GeSSe, 2D sheet, in-plane uniaxial ε = -2.4%, ⊥ shortest lattice translation by HSE06 → theoretical band gap E<sub>g</sub> 0.34 eV
Ba<sub>2</sub>SrCaTi<sub>4</sub>O<sub>12</sub> (space group I4/mmm), (110) biaxial strain, ε = -2% by PBE0 → theoretical minimum direct band gap 4.250 eV
WReO<sub>6</sub>, 2D sheet, in-plane ε<sub>xx</sub> = ε<sub>yy</sub> = -0.5% by PBEsol (remark: doubtful) → average nearest-neighbour interatomic distance 1.793 angstrom, minimum first-shell distance around O 1.679 angstrom
VS<sub>2</sub> (vanadium disulfide) (space group P-3m1) by rev-vdW-DF2 → volume per atom 16.7 Å³/atom
Hf2ZrS6 (space group C2/m), +0.5% biaxial strain in the (001) plane by LDA → theoretical minimum direct band gap 0.856 eV
Ba<sub>4</sub>P<sub>2</sub>FCl (space group C2/m) by PBE+D4 → theoretical band gap E<sub>g</sub> 1.36 eV
In<sub>2</sub>PI (space group R3m), fixed In<sub>2</sub>PBr cell by LDA → theoretical band gap E<sub>g</sub> 0.58 eV
BeHgZn₂Te₄ (space group C2, monoclinic) by GLLB-SC → m<sub>h</sub>* (harmonic average over directions) 0.214 m_0
BiRu<sub>2</sub>AlO<sub>6</sub> (space group R3) by PET-OMat-S (machine-learned potential) → incompressibility 189 GPa
TaNbW<sub>2</sub> (space group C2/m), C2/m-type order, 67% pairs of dissimilar atoms by PBE → formation energy -0.06 eV/atom
PbSb2O6 (space group P-31m), +1.6% biaxial strain in the (10-10) plane by PET-OMat-S (machine-learned potential) → E<sub>strained</sub> − E<sub>unstrained</sub> 3.592 meV atom⁻¹, mean in-plane stress σ<sub>∥</sub> (positive = tensile) 2.326 GPa
InGa<sub>2</sub>BSb<sub>4</sub> (space group P3m1) by PBE → formation energy 0.16 eV/atom
Nb<sub>2</sub>S<sub>5</sub> (space group Pbam) by PET-MAD-S 1.6 (machine-learned potential) → incompressibility 16 GPa
Mg<sub>3</sub>CoF<sub>8</sub> (space group Cmmm) by PBEsol → net magnetic moment μ 0.25 μ_B/atom
LuFeTe3 (space group Pm-3m) by PET-OMat-S (machine-learned potential) → formation energy -0.01 eV/atom
ScTaO<sub>4</sub> (scandium tantalate) (space group Cmc2<sub>1</sub>) by PBEsol → volume per atom 12.7 Å³/atom
eta2-AlCu, uniaxial strain ∥ [001]: +1.5% by r2SCAN → lattice constant a 12.00 angstrom, lattice parameter b 4.051 angstrom, c 6.957 angstrom, mass density 5.452 g/cm3, average nearest-neighbour interatomic distance 2.456 angstrom, minimum first-shell distance around Al 2.379 angstrom [lab value: unstrained AlCu (η, C2/m): density = 5.31 g/cm³]
H<sub>2</sub>MnO<sub>2</sub>, 2D sheet by PBEsol → electron affinity χ 1.66 eV
perovskite potassium magnesium trifluoride (space group Pm-3m) by PBE+D3(BJ) → volume per atom 12.9 Å³/atom [lab value: volume = 12.70 Å³/atom (diffraction)]
cubic BaSnO3 (space group Pm-3m) by PBEsol → volume per atom 14.0 Å³/atom [lab value: volume = 13.87 Å³/atom (diffraction)]
gamma-TiAl (space group P4/mmm), on the lattice of TiGa by PET-OMAD-S (machine-learned potential) → G<sub>H</sub> 64.38 GPa, Hill-averaged Young's modulus 165.1 GPa, C<sub>11</sub> 190.6 GPa, C<sub>12</sub> 72.06 GPa, C<sub>13</sub> 111.1 GPa, C<sub>33</sub> 167.8 GPa [lab value: unstrained TiAl (L1_0 (gamma), P4/mmm): Young's modulus = 176.9 GPa (polycrystal, 298 K, single-phase, composition off-stoichiometric, as extruded, tensile test); unstrained TiAl (γ, P4/mmm): shear modulus = 75.7 GPa (298 K)]
InAlPAs (space group Pm), on the lattice of InGaPAs by PBEsol → average nearest-neighbour interatomic distance 2.445 angstrom, Al-site bond length averaged over the 4 nearest neighbours 2.428 angstrom
HfZr<sub>3</sub>O<sub>8</sub> (space group I-42m) by PBE → volume per atom 11.5 Å³/atom
Pb2ZrTiO6 (space group P4/mmm) by mBJ → m<sub>h</sub>* (harmonic average over directions) 0.536 m_0
Na<sub>2</sub>Mn<sub>2</sub>PAs (space group P4mm), spins antiparallel between neighbouring (100) planes by revPBE (remark: doubtful: it includes the strain energy of another functional's geometry) → E − E<sub>FM</sub> (FM-initialized reference) -333.9 meV per Mn atom
NbSe<sub>2</sub> (niobium diselenide), 2D sheet by MACE-MPA-0 (machine-learned potential) → lowest zone-centre optic mode frequency (negative when imaginary) 112.0 cm-1
Ca<sub>3</sub>ZnO<sub>4</sub> (space group R-3m) by MACE-MPA-0 (machine-learned potential) → G<sub>H</sub> 44.70 GPa, Hill-averaged Young's modulus 119.0 GPa, relative energy vs. the Imm2 polymorph -51.66 meV atom⁻¹, VRH Poisson's ratio 0.331, aggregate compressional wave velocity V<sub>P</sub> 6.663 km s⁻¹, polycrystalline shear wave velocity 3.353 km s⁻¹
Zn<sub>2</sub>SnGeO<sub>6</sub> (space group R3), at p = 16 GPa by HSE06@PBE → theoretical minimum direct band gap 4.146 eV
Heusler AuAgZn<sub>2</sub> by PBE (remark: without LO-TO splitting) → maximum zone-center phonon frequency (no LO-TO splitting) 171 cm-1
cubic potassium fluorosilicate (space group Fm-3m) by PBE → average electronic part of the relative permittivity 1.910, static refractive index n(0) averaged over directions 1.382, birefringence (n<sub>e</sub> − n<sub>o</sub>) 0.000 [lab value: refractive index = 1.339 (single crystal, at 589 nm, 298 K)]
ZrC (space group Fm-3m), on the lattice of TiC by PBEsol → near-Fermi-level density of states (DOS, window half-width ≈ 0.2 eV) 0.125 states/eV per atom, G<sub>H</sub> 268.2 GPa, Hill-averaged Young's modulus 696.7 GPa, C<sub>11</sub> 1210 GPa, C<sub>12</sub> 261.4 GPa, C<sub>44</sub> 179.6 GPa [lab value: unstrained ZrC (cubic, Fm-3m): Young's modulus = 407 GPa (293 K, polycrystal average from single-crystal data); unstrained ZrC (face-centred cubic, Fm-3m): shear modulus = 173 GPa]
TaRu<sub>2</sub>N<sub>3</sub> (space group P-6m2) by LDA → volume per atom 10.0 Å³/atom